Simulation summary

Compound; Symmetry; Case; measured; Functional; Remark; Result
In3Ru; P4_2/mnm; -; -; rMS-RPBEl; doubtful: the cell isn't fully relaxed; V/N 22.5 Å³ per atom
Sn2Be2P3As; C2; (001) in-plane biaxial strain of +2.4%; -; r2SCAN; without LO-TO splitting; highest phonon wavenumber at q = 0 (without LO–TO splitting) 521 1/cm
YIr2Zn; R3m; -; -; PBEsol; -; Debye temperature from elastic constants 253.8 K
MoNbB2; Pmc2_1; -; -; PBEsol; -; Debye temperature from elastic constants 720.6 K
Ga3InTeSe3; Cm; -; -; LDA; -; V/N 26.0 Å³ per atom
AlNaSi; P4/nmm; -; volume = 21.03 Å³/atom (diffraction); LDA; -; V/N 19.8 Å³ per atom
In2SiGeO6; P31m; -; -; LDA; -; V/N 13.7 Å³ per atom
Hf3WO8; Immm; -; -; vdW-DF2; doubtful: it includes the strain energy of another functional's geometry; formation energy -3.39 eV atom⁻¹
ZnNiY2Si2; Pmm2; -; -; BLYP; doubtful: it includes the strain energy of another functional's geometry; formation energy -0.66 eV atom⁻¹
InAl4N5; R-3m; -; -; LDA; -; V/N 8.9 Å³ per atom
Ti6O; P-31m; (11-20) in-plane biaxial strain of +2%; -; GFN1-xTB (tight binding); -; "E_strain 10.70 meV/atom; mean in-plane stress (negative in compression) 4.446 GPa"
NbCr3; Immm; on the lattice of VCr3; -; r2SCAN; -; "DOS within ~0.2 eV of E_F 0.541 states/eV per atom; avg. Fermi velocity v_F 5.866 10⁵ m/s"
Sr2As2O2Se3; C2/m; -; -; r2SCAN; -; "directional harmonic mean hole mass ⟨1/m_h*⟩⁻¹ 0.297 mₑ; highest Gamma-point phonon wavenumber of the calculated cell 702.1 1/cm"
Ti2HfS6; P-31m; -; -; r2SCAN+D3(BJ); -; "lattice constant a 6.034 Å; c 5.760 Å; calculated density 4.266 g/cm³; ⟨d_NN⟩ 2.441 Å"
FeTiNb; Imma; -; -; MACE-MPA-0 (machine-learned potential); doubtful: it relaxed to a cell whose proportions differ from the given one's by over 8%; "VRH shear modulus G 51.94 GPa; E_VRH 141.4 GPa; Poisson's ratio (Voigt–Reuss–Hill average) 0.361; polycrystalline P-wave velocity 5.755 km s⁻¹; polycrystalline transverse sound velocity 2.680 km s⁻¹; Debye temperature from elastic constants 363.9 K"
AlInBAs3; Pmn2_1; at the lattice parameters of InAlBP3; -; B1WC; -; calculated lowest direct bandgap 0.883 eV
Al2In4AsP5; P3m1; -; -; r2SCAN; -; effective mass of electrons 0.11 mₑ
Ru2SrO6; P-31m; +1.6% equibiaxial strain in (10-10), other strain components zero; -; GAM; -; softest optical mode frequency at q = 0 (negative if unstable) 104.2 1/cm
Zn2NH; R-3m; -; -; HSE06; doubtful; calculated lowest direct bandgap 1.455 eV
Pt2FeCo; I-4m2; -; -; PBEsol; "not the ground state; without LO-TO splitting"; highest phonon wavenumber at q = 0 (without LO–TO splitting) 221 1/cm
Al2Co3W; P4/mmm; (001) in-plane biaxial strain of +0.75%; -; r2SCAN; -; strain perpendicular to the (001) plane -0.610 %
ZnK4Sb2; R-3m; (10-10) in-plane biaxial strain of +2%; -; PBEsol; doubtful; "average ε_∞ 5.316; n_∞ (orientational average) 2.306"
B2 ScRh; Pm-3m; -; band gap = 0 eV (CsCl type, a metal, no gap); HSE06; -; calculated E_gap 0.00 eV
AlGa2InP4; P-4m2; +1% equibiaxial strain in (001), other strain components zero; -; HSE06; -; calculated lowest direct bandgap 2.188 eV